First-principles data

DFT-PBEsol run on Bi2O2Se [I4/mmm] finished: lowest optical phonon at the zone centre (negative if imaginary) = 53.48 cm⁻¹, mean lattice thermal conductivity at 300 K = 2.639 W/(m K), lattice thermal conductivity across the c axis at 300 K = 3.187 W/(m K), lattice thermal conductivity along the c axis at 300 K = 1.542 W/(m K), mean lattice thermal conductivity at 300 K with a single isotope of each element = 2.658 W/(m K); vs experimental value: thermal conductivity 1 W/(m K) (polycrystal, 295 K, measured total), thermal conductivity 1.74 W/(m K) (single crystal, in the basal plane, 300 K, frequency-domain thermoreflectance), thermal conductivity 0.92 W/(m K) (single crystal, along c, 300 K, frequency-domain thermoreflectance)
DFT (LDA) run on VIrCo [P63/mmc], -1.5% biaxial strain in the (0001) plane finished: density of states within about 0.2 eV of the Fermi level = 0.724 states/eV per atom, energy relative to the unstrained cell = 12.86 meV/atom, mean in-plane stress, positive in tension = -11.19 GPa